Calculated properties

Lu3TiN4 (Pm-3m) by LAK → computed band gap 0.0 eV
MgHgS₂ (P-4m2), +2% biaxial strain in the (001) plane by PBE → computed band gap 1.1 eV
defect chalcopyrite cadmium thioaluminate by HSE06@PBE → computed band gap 4.0 eV [expt.: band gap = 4.2 eV (tetragonal, approximate)]
Hf₂TiC₃ (P-3m1) by PBE → computed band gap 0.0 eV
magnesium germanium nitride (MgGeN₂) (P3m1), +1.5% biaxial strain in the (0001) plane, other dimensions held by AM05 → computed band gap 0.0 eV [expt.: MgGeN2 (Pna21): band gap = 4.28 eV (film, optical transmittance)]
CuAu-ordered AlGaAs₂ (P-4m2) by GLLB-SC → computed band gap 1.8 eV
LaZn (R-3m) by LDA → computed band gap 0.0 eV [expt.: LaZn (B2, Pm-3m): band gap = 0 eV (a metal, no gap)]
Mg₃NF₃ (Pm-3m), +1.2% biaxial strain in the (111) plane by HSE06@PBE → computed band gap 5.0 eV
cesium dichloroiodide (CsICl₂) (R-3m) by PBEsol0 → computed band gap 4.0 eV
lanthanum monoiodide (LaI) (P6₃/mmc) by LDA (VWN) → computed band gap 0.0 eV
NiGa (R-3m) by LDA → computed band gap 0.0 eV
copper(I) oxide (Cu₂O) (Pn-3m) by GW (G0W0 from PBE) → computed band gap 1.2 eV [expt.: band gap = 2.2 eV (direct)]
antifluorite sodium selenide, +1% biaxial strain in the (001) plane by HSE06@PBE → computed band gap 2.9 eV
LuHgSn (F-43m) by LDA → computed band gap 0.0 eV
Pb₂MgS₃ (P-3m1) by r2SCAN → computed band gap 0.6 eV
LiF (Fm-3m), -0.5% biaxial strain in the (111) plane by GW (G0W0 from PBE) → computed band gap 13.6 eV [expt.: unstrained LiF (Fm-3m): band gap = 13.7 eV (single crystal, direct)]
ScAlN2 (P-4m2) by GW (G0W0 from PBE) → computed band gap 3.1 eV
rock-salt lanthanum phosphide, at 8 GPa by WC+SOC → computed band gap 0.0 eV
CuAu-ordered InGaP2 (P-4m2), +2% biaxial strain in the (001) plane by GW (G0W0 from PBE) → computed band gap 1.5 eV [expt.: InGaP2 (phase not stated): band gap = 1.83 eV (p-type)]
tetragonal thallium indium diselenide (I4/mcm) by PBEsol → computed band gap 0.4 eV [expt.: band gap = 1.21 eV (single crystal, indirect)]
germanium carbide (GeC) (R-3m) by HSE06@PBE → computed band gap 1.1 eV
K (Im-3m), +2% uniaxial strain along [110], other dimensions held by PBEsol → computed band gap 0.0 eV [expt.: unstrained K (bcc, Im-3m): band gap = 0 eV (a metal, no gap)]
rock-salt cesium bromide (Fm-3m) by PBE0 → computed band gap 6.5 eV [expt.: CsBr (Pm-3m): band gap = 7.3 eV]
sphalerite (zinc sulphide), at 5 GPa by HSE06@PBE → computed band gap 3.7 eV [expt.: ZnS (β, F-43m) at ambient pressure: band gap = 3.6 eV (0 K)]